Formula & Space group & Case & Functional & Remark & Theoretical smallest direct gap [eV] & expt. \\
\hline
InGa$_5$As$_6$ & No. 157 & +3% uniaxial deformation along [11$\bar{2}$0] & DD-RSH-CAM & - & 0.805 & - \\
BaPtSO$_6$ & No. 149 & - & HSE06 & - & 3.841 & - \\
Cs3TaSe2Po2 & Fmm2 & - & HSE06 & - & 2.359 & - \\
In$_2$Al$_3$As$_2$Sb$_3$ & No. 160 & - & mBEEF & doubtful: the gap is so narrow that the bands may be crossed or inverted & 0.033 & - \\
BaCu$_2$O$_2$ & No. 141 & sheared by +4.5% between the [001] and [100] axes & r2SCAN+D3(BJ) & - & 1.567 & - \\
HfZr2O6 & Cm & - & PBEsol & - & 4.052 & - \\
Zn$_2$GeO$_4$ & No. 74 & same cell size and shape as Zn$_2$SiO$_4$ & r²SCAN & - & 2.050 & unstrained Zn2GeO4 (R-3): band gap 4.68 eV \\
CsNaCdS$_2$ & No. 119 & - & SCAN+rVV10 & - & 2.183 & - \\
Rb$_2$PdF$_2$Br$_2$ & No. 25 & - & GW (G₀W₀@PBEsol) & - & 3.791 & - \\
LuOH & No. 166 & - & r²SCAN & - & 4.058 & - \\
baddeleyite TiO$_2$ & - & - & r2SCAN+D3(BJ) & - & 2.732 & TiO2 (anatase, I41/amd): smallest direct gap 3.5 eV \\
rhombohedral Sb2Te3 & R-3m & +1.6% uniaxial strain along [1-100], other dimensions held & HSE06+D3(BJ) & doubtful: the gap is so narrow that the bands may be crossed or inverted & 0.128 & - \\
h-BN & - & sheared by +3% between the [1$\bar{1}$00] and [0001] axes & HSE06 & - & 5.893 & BN (hexagonal (h-BN), P63/mmc): smallest direct gap 6.4 eV (film, 300 K, photocurrent spectroscopy) \\
Ba$_2$LaNbO$_6$ & No. 148 & - & DD-PBE0 & - & 5.214 & - \\
C & No. 227 & - & GW (G₀W₀@HSE06) & - & 7.822 & smallest direct gap 7.3 eV (diamond, 298 K) \\
GaScN$_2$ & No. 12 & - & HISS & - & 3.209 & - \\